Computed values

Task: estimate the DFT (PBEsol) result for LaAgOSe (space group P4/nmm) (-1% uniaxial strain along [001]).
Answer: softest optical mode frequency at q = 0 (negative if unstable) 48.50 1/cm

Q: What does MACE-MPA-0 (machine-learned potential) give for MgZrAu2Si2 (space group P-6m2)?
A: The K_0 is 108 GPa.

Q: What does DFT (PBEsol) give for TlIn2H3F6 (space group C2/m)?
A: The average electronic part of the relative permittivity is 2.743 and the polarization-averaged long-wavelength refractive index is 1.656.

Task: estimate the HISS result for Sc2SnAs (space group R-3m).
Answer: calculated E_gap 0.00 eV

Task: estimate the DFT-LDA result for In3AlAs3Sb (space group Pm) (remark: without LO-TO splitting).
Answer: ω_max(Γ) 329 1/cm

Q: What does AM05 give for ZrPt5As (space group P4/mmm) (remark: doubtful: it includes the strain energy of another functional's geometry)?
A: The formation enthalpy is -0.69 eV atom⁻¹.

Q: What does HSE06 hybrid DFT give for V7Cr (space group I4/mmm)?
A: The calculated E_gap is 0.00 eV.

Q: What does r²SCAN+D3(BJ) give for La5YCl6 (space group Cm)?
A: The atomic volume is 30.8 Å³ per atom.

Q: What does SOGGA give for CaLaAuZn (space group F-43m)?
A: The atomic volume is 24.0 Å³ per atom.

Task: estimate the rVV10 result for TaVMoS6 (space group P3m1).
Answer: DOS within ~0.2 eV of E_F 0.442 states/eV per atom, near-E_F spin polarization -28.30 %, polycrystalline shear modulus in the Voigt-Reuss-Hill approximation 31.10 GPa, Young's modulus (Voigt–Reuss–Hill average) 78.31 GPa, elastic modulus C11 186.4 GPa and elastic modulus C12 58.85 GPa

Task: estimate the DFT (PBEsol) result for SnSi3O8 (space group Pmmm).
Answer: atomic volume 9.0 Å³ per atom

Task: estimate the mBJ result for B6AsP3Sb2 (space group P1).
Answer: calculated E_gap 1.17 eV

Task: estimate the r2SCAN meta-GGA result for AuNi2Si (space group I4/mcm).
Answer: atomic volume 12.7 Å³ per atom

Experimentally, ZnTe (P63mc) has a band gap of 2.3 eV (nanostructure, micro-photoluminescence of single nanowires at room temperature).
Task: estimate the DD-RSH-CAM result for wurtzite ZnTe (+1.5% strain applied along the [0001] axis).
Answer: calculated minimum direct band gap 2.359 eV

Q: What does r2SCAN meta-GGA give for SrHg2Si2 (space group I4/mmm)?
A: The DOS within ~0.2 eV of E_F is 0.326 states/eV per atom.

Q: What does DFT (PBEsol) give for InAl3As2Sb2 (space group R3m)?
A: The transverse elastic wave velocity in the polycrystal is 2.589 km/s and the Debye temperature (elastic) is 285.3 K.